First-principles data

When monoclinic LaYLu₂O₆ [Pm] is calculated with r²SCAN, the lattice constant a is 5.861 Å, the lattice constant b is 3.642 Å, the lattice constant c is 6.524 Å, the density is 8.036 g/cm³, the mean distance to the nearest neighbour is 2.241 Å and the β of the conventional cell is 91.06 °.
When trigonal ordered W₀.₇₅Mo₀.₂₅SSe [P3m1] is calculated with PBE+D3(BJ), the lattice constant a is 3.213 Å, the lattice constant c is 24.88 Å, the density is 8.150 g/cm³ and the mean distance to the nearest neighbour is 2.460 Å.
When tetragonal AgO₄I [I4̄2m] is calculated with PBE+D3(BJ), the lattice constant a is 5.220 Å, the lattice constant c is 7.124 Å, the density is 5.112 g/cm³, the mean distance to the nearest neighbour is 1.915 Å, the shortest distance from O to its first shell of neighbours is 1.811 Å and the longest distance from O to its first shell of neighbours is 1.811 Å. In the lab, AgO4I (I41/a) shows a density of 5.57 g/cm³.
We ran GGA-PBE on RuPdSi4 [R-3m] (-1% biaxial strain in the (0001) plane) and found that its lattice constant a is 3.854 Å, its lattice constant c is 43.47 Å, its density is 5.699 g/cm³, its mean distance to the nearest neighbour is 2.454 Å, its shortest distance from Si to its first shell of neighbours is 2.405 Å and its longest distance from Si to its first shell of neighbours is 2.657 Å.
When Hg3SSeTe [P3m1] (+1.6% biaxial strain in the (0001) plane) is calculated with GGA-PBE, the lattice constant a is 4.534 Å, the lattice constant c is 10.82 Å, the density is 7.244 g/cm³, the mean distance to the nearest neighbour is 2.697 Å, the shortest distance from Te to its first shell of neighbours is 2.838 Å and the longest distance from Te to its first shell of neighbours is 2.866 Å.
We ran r²SCAN on monoclinic ordered Mg₀.₅Zn₀.₅O [Pm] and found that its lattice constant a is 4.542 Å, its lattice constant b is 3.230 Å, its lattice constant c is 9.666 Å, its density is 4.274 g/cm³, its mean distance to the nearest neighbour is 1.966 Å and its β of the conventional cell is 90.00 °.
We ran GGA-PBEsol on a 2D form of arsenic (+3% in-plane uniaxial strain perpendicular to the shortest lattice vector) and found that its lattice constant a is 3.685 Å, its lattice constant b is 4.496 Å, its mean distance to the nearest neighbour is 2.458 Å, its height between the outermost atoms is 2.393 Å, its shortest distance from As to its first shell of neighbours is 2.458 Å and its longest distance from As to its first shell of neighbours is 2.498 Å.
We ran GGA-PBEsol on tetragonal Pb₂SnTiO₆ [P4mm] and found that its lattice constant a is 3.992 Å, its lattice constant c is 8.174 Å, its density is 8.627 g/cm³ and its mean distance to the nearest neighbour is 2.080 Å.
We ran PBE+D3(BJ) on orthorhombic BiSbSe₃ [Pnma] and found that its lattice constant a is 11.58 Å, its lattice constant b is 4.052 Å, its lattice constant c is 11.46 Å, its density is 7.011 g/cm³, its mean distance to the nearest neighbour is 2.742 Å and its shortest distance from Sb to its first shell of neighbours is 2.647 Å.
We ran GGA-PBEsol on tetragonal Cu₃Al [P4/mmm] and found that its lattice constant a is 3.630 Å, its lattice constant c is 3.650 Å, its density is 7.514 g/cm³ and its mean distance to the nearest neighbour is 2.567 Å.
We ran r²SCAN on orthorhombic V₁₂AlSn₃ [Pmmm] and found that its lattice constant a is 4.914 Å, its lattice constant b is 4.933 Å, its lattice constant c is 9.726 Å, its density is 7.004 g/cm³, its mean distance to the nearest neighbour is 2.477 Å and its shortest distance from Al to its first shell of neighbours is 2.643 Å.
We ran r²SCAN on monoclinic TiTaSi₂ [Pm] (under 5 GPa pressure) and found that its lattice constant a is 4.446 Å, its lattice constant b is 7.466 Å, its lattice constant c is 7.056 Å, its density is 8.081 g/cm³, its mean distance to the nearest neighbour is 2.552 Å and its shortest distance from Si to its first shell of neighbours is 2.533 Å.
We ran GGA-PBEsol on Hf3VAlSi3 [Pm] (+3.6% uniaxial strain along [010]) and found that its lattice constant a is 5.178 Å, its lattice constant b is 3.854 Å, its lattice constant c is 6.600 Å, its density is 8.798 g/cm³, its mean distance to the nearest neighbour is 2.567 Å and its shortest distance from V to its first shell of neighbours is 2.573 Å.
When trigonal ordered CuIn₀.₅Al₀.₅O₂ [P3̄m1] ((0001) in-plane biaxial strain of +1.6%) is calculated with GGA-PBEsol, the lattice constant a is 3.118 Å, the lattice constant c is 11.45 Å, the density is 5.737 g/cm³, the mean distance to the nearest neighbour is 1.895 Å, the shortest distance from Al to its first shell of neighbours is 2.007 Å and the longest distance from Al to its first shell of neighbours is 2.007 Å.
We ran r²SCAN on HfZrN2 [P4/mmm] and found that its lattice constant a is 3.216 Å, its lattice constant c is 4.553 Å, its density is 10.50 g/cm³, its mean distance to the nearest neighbour is 2.274 Å, its shortest distance from Hf to its first shell of neighbours is 2.274 Å and its longest distance from Hf to its first shell of neighbours is 2.276 Å.
When Sb2STe2 [Cm] is calculated with r2SCAN+D3(BJ), the lattice constant a is 14.84 Å, the lattice constant b is 4.094 Å, the lattice constant c is 10.15 Å, the density is 5.731 g/cm³, the mean distance to the nearest neighbour is 2.711 Å and the β of the conventional cell is 94.10 °.
When LuCoMnO4 [R3m] (-4.5% biaxial strain in the (0001) plane) is calculated with GGA-PBE, the lattice constant a is 3.294 Å, the lattice constant c is 25.90 Å, the density is 7.224 g/cm³, the mean distance to the nearest neighbour is 1.979 Å, the shortest distance from O to its first shell of neighbours is 1.902 Å and the longest distance from O to its first shell of neighbours is 1.984 Å.
We ran GGA-PBE on rock-salt scandium monosulfide [Fm3̄m] ((111) in-plane biaxial strain of +3%) and found that its lattice constant a is 5.275 Å, its density is 3.493 g/cm³, its mean distance to the nearest neighbour is 2.638 Å, its shortest distance from Sc to its first shell of neighbours is 2.638 Å, its longest distance from Sc to its first shell of neighbours is 2.638 Å and its strain normal to the (111) plane is -3.038 %. In experiments on unstrained ScS (Fm-3m), a = 5.172 Å (300 K, powder X-ray diffraction) and the density is 3.66 g/cm³ (x-ray).
When rhombohedral NaSr₃BiO₆ [R3̄c] (uniaxial strain ε = +2.4% along [11̄00]) is calculated with GGA-PBE, the lattice constant a is 10.24 Å, the lattice constant c is 11.85 Å, the density is 5.559 g/cm³, the mean distance to the nearest neighbour is 2.272 Å, the shortest distance from Na to its first shell of neighbours is 2.457 Å and the longest distance from Na to its first shell of neighbours is 2.507 Å.
When cubic Al₃BN₄ [P4̄3m] is calculated with GGA-PBE, the lattice constant a is 4.222 Å, the density is 3.261 g/cm³ and the mean distance to the nearest neighbour is 1.747 Å.
When Ta2MoVC4 [R-3m] (+1.5% biaxial strain in the (0001) plane) is calculated with GGA-PBEsol, the lattice constant a is 3.131 Å, the lattice constant c is 29.54 Å, the density is 11.06 g/cm³, the mean distance to the nearest neighbour is 2.176 Å, the shortest distance from C to its first shell of neighbours is 2.144 Å and the longest distance from C to its first shell of neighbours is 2.215 Å.
We ran LDA on Ca2BiTaO6 [I4/m] (at 8 GPa) and found that its lattice constant a is 5.586 Å, its lattice constant c is 8.260 Å, its density is 7.295 g/cm³, its mean distance to the nearest neighbour is 2.064 Å, its shortest distance from O to its first shell of neighbours is 1.935 Å and its longest distance from O to its first shell of neighbours is 1.953 Å.
We ran r²SCAN on orthorhombic ThAu [Cmcm] and found that its lattice constant a is 3.852 Å, its lattice constant b is 11.81 Å, its lattice constant c is 4.587 Å, its density is 13.66 g/cm³, its mean distance to the nearest neighbour is 3.018 Å and its shortest distance from Au to its first shell of neighbours is 2.926 Å.
We ran rev-vdW-DF2 on α-lead(II) oxide ((001) in-plane biaxial strain of +2.25%) and found that its lattice constant a is 4.123 Å, its lattice constant c is 4.854 Å, its density is 8.982 g/cm³, its mean distance to the nearest neighbour is 2.362 Å, its shortest distance from Pb to its first shell of neighbours is 2.362 Å and its longest distance from Pb to its first shell of neighbours is 2.362 Å. In experiments on unstrained PbO (litharge (tetragonal), P4/nmm), the density is 9.3 g/cm³. In experiments on unstrained PbO (tetragonal, P4/nmm), a = 3.976, c = 5.023 Å.
When MnZn7O8 [P3m1] is calculated with PBE+U, the lattice constant a is 6.613 Å and the lattice constant c is 5.331 Å.
We ran GGA-PBE on β-TaNO [P21/c] (-1.2% uniaxial strain along [001]) and found that its lattice constant a is 5.014 Å, its lattice constant b is 5.079 Å, its lattice constant c is 5.159 Å, its density is 10.82 g/cm³, its mean distance to the nearest neighbour is 2.036 Å and its shortest distance from N to its first shell of neighbours is 2.062 Å. Measurements on TaNO (baddeleyite (monoclinic), P21/c) find a = 4.967, b = 5.035, c = 5.183 Å (300 K, powder XRD, on the paper's own axes).
We ran GGA-PBEsol on monoclinic Sc₃NiSi₃ [C2/m] ((001) in-plane biaxial strain of -4.5%) and found that its lattice constant a is 9.291 Å, its lattice constant b is 3.767 Å, its lattice constant c is 13.00 Å, its density is 4.281 g/cm³, its mean distance to the nearest neighbour is 2.452 Å and its shortest distance from Ni to its first shell of neighbours is 2.231 Å.
We ran GGA-PBE on tetragonal Fe₃Co₂Ni [P4/mmm] ((001) in-plane biaxial strain of -1.5%) and found that its lattice constant a is 2.823 Å, its lattice constant c is 8.612 Å, its density is 8.327 g/cm³, its mean distance to the nearest neighbour is 2.452 Å, its shortest distance from Co to its first shell of neighbours is 2.446 Å and its longest distance from Co to its first shell of neighbours is 2.871 Å.
We ran PBE+U on rhombohedral LiRh₃Fe₂O₈ [R3m] and found that its lattice constant a is 6.115 Å and its lattice constant c is 14.42 Å.
When orthorhombic TaNbO₅ [Pmn2₁] is calculated with r²SCAN, the lattice constant a is 3.835 Å, the lattice constant b is 3.918 Å, the lattice constant c is 12.98 Å, the density is 6.025 g/cm³, the mean distance to the nearest neighbour is 1.877 Å and the shortest distance from O to its first shell of neighbours is 1.790 Å.
When monoclinic K₈GaNbO₈ [C2/m] is calculated with GGA-PBE, the lattice constant a is 12.21 Å, the lattice constant b is 5.149 Å, the lattice constant c is 12.07 Å, the density is 2.643 g/cm³, the mean distance to the nearest neighbour is 2.244 Å and the β of the conventional cell is 91.64 °.
When monoclinic WMo₅ [C2/m] ((100) in-plane biaxial strain of +3%) is calculated with r²SCAN, the lattice constant a is 9.377 Å, the lattice constant b is 4.603 Å, the lattice constant c is 5.631 Å, the density is 11.27 g/cm³, the mean distance to the nearest neighbour is 2.675 Å and the shortest distance from W to its first shell of neighbours is 2.683 Å.